First-principles data

LDA predicts that Co2PCl [R3m] (at 2 GPa) has an atomic volume of 14.5 Å³/atom.
PBE+D3(BJ) predicts that Janus SnSSe has a bulk modulus B<sub>0</sub> of 35 GPa.
PBEsol predicts that Zr<sub>2</sub>PbBaO<sub>6</sub> [P4/mmm] (pressure: 5 GPa) has a unit-cell parameter a of 4.129 Å, a unit-cell parameter c of 8.252 Å, a ρ<sub>calc</sub> of 7.353 g/cm³, a mean nearest-neighbour (NN) spacing of 2.230 Å and an average distance from the Zr site to its 6 nearest neighbors of 2.064 Å.
PBE predicts that SnAl<sub>2</sub>BaO<sub>6</sub> [R32] (pressure: 1.5 GPa) (remark: doubtful) has a directionally averaged hole effective mass (harmonic mean) of 1.184 m_e.
MACE-MPA-0 (machine-learned potential) gives ZnHgSeTe [R3m] a modulus of rigidity (Hill average) of 16.49 GPa, an aggregate Young's modulus Y (VRH) of 43.64 GPa, a c<sub>11</sub> of 67.78 GPa, a c<sub>12</sub> of 29.70 GPa, a c<sub>13</sub> of 25.43 GPa and a c<sub>33</sub> of 73.62 GPa.
AM05 gives shandite-type Pb<sub>2</sub>Pd<sub>3</sub>Se<sub>2</sub> an atomic volume of 20.9 Å³/atom.
Experiment gives In (I4/mmm) a volume of 25.49 Å³/atom (diffraction). RPBE gives bcc indium an atomic volume of 28.6 Å³/atom.
MACE-MPA-0 (machine-learned potential) predicts that Ti<sub>4</sub>CN<sub>3</sub> [Pmmm] ((001) in-plane biaxial strain of +3%) has a strain-induced change in total energy of 30.61 meV/atom and a mean in-plane normal stress in the tension-positive convention of 16.02 GPa.
PBE predicts that Hf2TiC3 [P-3m1] has a ρλ figure of merit for basal-plane transport of 26.67 10⁻¹⁶ Ω m², a c-axis resistivity–mean free path product of 23.98 10⁻¹⁶ Ω m², a VRH Poisson's ratio of 0.203, a longitudinal wave speed c<sub>L</sub> in a polycrystal of 6.784 km/s, a v<sub>t</sub> (polycrystal) of 4.141 km/s and a Debye temperature derived from elastic moduli of 598.3 K.
LAK gives InGa<sub>2</sub>N<sub>2</sub>Bi [P3m1] a calculated E<sub>g</sub> of 0.00 eV.
MACE-MPA-0 (machine-learned potential) gives TiMg<sub>2</sub>GeO<sub>6</sub> [R3] ((10-10) in-plane biaxial strain of -2.4%) an atomic volume of 10.0 Å³/atom.
r2SCAN predicts that Sn2FeNbO6 [Pmm2] has a maximum local spin moment of 4.031 Bohr magnetons.
Experimentally, SnO2 (P42/mnm) has an electron mass of 0.3 m_e (density-of-states). GLLB-SC predicts that α-PbO2-type tin dioxide has a conduction-band effective mass of 0.23 m_e.
PBEsol predicts that Al<sub>6</sub>MoTi [P4/mmm] ((001) in-plane biaxial strain of -2.4%) has a unit-cell parameter a of 3.699 Å, a unit-cell parameter c of 8.514 Å, a ρ<sub>calc</sub> of 4.358 g/cm³, a mean nearest-neighbour (NN) spacing of 2.616 Å, a shortest Mo–neighbor distance in the first coordination shell of 2.616 Å and a largest Mo–ligand distance in the first coordination shell of 2.832 Å.
PW91 predicts that Co<sub>2</sub>RhRu [P3m1] ((0001) in-plane biaxial strain of -0.75%) has a net magnetization of 0.75 μB/atom.
Experimentally, CdSnO3 (Pnma) has a band gap of 3.0 eV (powder). HSE06@PBE gives cadmium metastannate (CdSnO<sub>3</sub>) [R32] a calculated minimum direct energy gap of 2.129 eV.
PET-OMAD-S (machine-learned potential) predicts that NbSi<sub>4</sub>C<sub>5</sub> [P3m1] has a c<sub>44</sub> of 15.61 GPa.
Experimentally, unstrained ScS (NaCl type, Fm-3m) has a density of 3.66 g/cm³ (298 K). PBEsol predicts that rock-salt ScS [Fm-3m] (+1.5% biaxial strain in the (110) plane) has a ρ<sub>calc</sub> of 3.673 g/cm³, a mean nearest-neighbour (NN) spacing of 2.581 Å, a shortest S–neighbor distance in the first coordination shell of 2.581 Å, a largest S–ligand distance in the first coordination shell of 2.615 Å and a strain perpendicular to the (110) plane of -1.187 %.
When unstrained TiO2 (I41/amd) is measured, the volume is 12.01 Å³/atom (diffraction). Buckingham (force field) predicts that anatase TiO2 [I41/amd] (-1.2% biaxial strain in the (001) plane) has an atomic volume of 11.2 Å³/atom.
r2SCAN gives lanthanum oxide (La<sub>2</sub>O<sub>3</sub>) [Pbcn] (remark: doubtful) a directionally averaged hole effective mass (harmonic mean) of 1.873 m_e.
PBE0@PBE predicts that HfZrO4 [P21] (+3.6% biaxial strain in the (010) plane) has a calculated E<sub>g</sub> of 6.55 eV.
PBE predicts that Cr<sub>2</sub>NbSi<sub>6</sub> [C222] has a ρ<sub>calc</sub> of 5.196 g/cm³, a mean nearest-neighbour (NN) spacing of 2.484 Å, a unit-cell parameter a of 4.609 Å, a b-axis length of 7.883 Å, a unit-cell parameter c of 6.428 Å and an average distance from the Cr site to its 10 nearest neighbors of 2.586 Å.
PBEsol predicts that MoW<sub>6</sub>Ta [P2/m] has a shortest Ta–neighbor distance in the first coordination shell of 2.742 Å and a largest Ta–ligand distance in the first coordination shell of 2.775 Å.
PBE+D3(BJ) gives Cu<sub>2</sub>Sb<sub>2</sub>Se<sub>5</sub> [P-3m1] (remark: doubtful) an average DOS within approximately ±0.2 eV of the Fermi level of 0.585 states/eV per atom.